First-principles data

Formula & Symmetry & Case & Theory & Remark & Volume [Å³ per atom] & expt. \\
\hline
Sr4Bi2O & #139 & - & HSE12+SOC & - & 31.4 & - \\
Sr3PBr3 & #221 & - & PET-OMAD-S (machine-learned potential) & - & 32.8 & - \\
Ca2Ta2O7 & #227 & - & WC & - & 12.9 & volume = 12.67 Å³/atom (diffraction) \\
ZrPt2 & #71 & - & HSEsol & - & 16.9 & - \\
V6Mo3AlZn2 & #71 & - & r²SCAN & - & 14.0 & - \\
Mg2HgZnSe4 & #25 & - & mBEEF & - & 26.1 & - \\
SrCaAuSb & #216 & - & HSE06 & - & 28.7 & - \\
CsNa2H3 & #71 & - & r²SCAN & - & 19.6 & - \\
fluorite CdF2 & #225 & - & AFQMC & - & 12.9 & volume = 13.03 Å³/atom (diffraction) \\
CaAg3Al2 & #65 & - & r²SCAN & - & 19.5 & - \\
NaAg3SiSe4 & #215 & - & MS1 & - & 29.6 & - \\
Zr2MnZn3 & #166 & - & MACE-MPA-0 (machine-learned potential) & - & 16.5 & - \\
Sr2CuO4 & #139 & - & PET-MAD-S 1.6 (machine-learned potential) & - & 13.0 & - \\
Ag4Zn2SnGeS8 & #1 & - & HISS & - & 22.3 & - \\
VRu2Si & Fm-3m & at 7.5 GPa & GGA-PBEsol & not the ground state & 12.3 & - \\
Sc3HfZr2Ni6 & #12 & - & GGA-PBEsol & - & 15.5 & - \\